Crystal, Space group, Case, Theory, Remark, Result, experiment
BeZn2STe2, P63mc, -, PBEsol+D3(BJ), -, Debye characteristic temperature from elastic data 282.0 K, -
orthorhombic In3SbS2, "Immm, orthorhombic", at 0.5 GPa, PBEsol, -, V/N 23.6 Å3/atom, -
tetragonal Ta2Cu, "I4/mmm, tetragonal", -, PBEsol, -, lowest zone-center optical phonon frequency (negative if imaginary) 96.45 cm⁻¹, -
InS, Pnnm, "-4.5% biaxial strain in the (010) plane, other dimensions held", HSE06, doubtful: the result may owe much to the strain of another method's geometry, calculated energy band gap 1.63 eV, "unstrained InS (Pnnm): band gap 1.9 eV (single crystal, 300 K, optical measurements)"
cubic Ca3AlO, "Pm-3m, cubic", -0.5% uniaxial strain along [110], r2SCAN, "doubtful: the k-mesh, or the interpolation on it, may be too coarse", V/N 22.4 Å3/atom, -
Cs2Na2HgAs2, R-3m, -, LDA, without LO-TO splitting, highest phonon wavenumber at q = 0 (without LO–TO splitting) 260 cm⁻¹, -
trigonal Rb2LiRhBr6, "P-3m1, trigonal", +2% uniaxial strain along [11-20], HSE06, -, calculated direct band gap 2.832 eV, -
rhombohedral Cd4MgS3Te2, "R3m, rhombohedral", -, SevenNet-0+D3(BJ) (machine-learned potential), without LO-TO splitting, highest phonon wavenumber at q = 0 (without LO–TO splitting) 334 cm⁻¹, -
rhombohedral In4NAs3, "R3m, rhombohedral", -0.8% biaxial strain in the (0001) plane, PET-OMat-S (machine-learned potential), -, V/N 25.7 Å3/atom, -
monoclinic Ba3SrCa2S6, "Cm, monoclinic", -, HSE06, -, calculated energy band gap 3.12 eV, -
monoclinic Ga3BAsSb2P, "Pm, monoclinic", -, r2SCAN, without LO-TO splitting, highest phonon wavenumber at q = 0 (without LO–TO splitting) 635 cm⁻¹, -
HfVGe4, C2/m, -, r2SCAN, -, average V-site bond length (10 nearest neighbors) 2.707 Å, -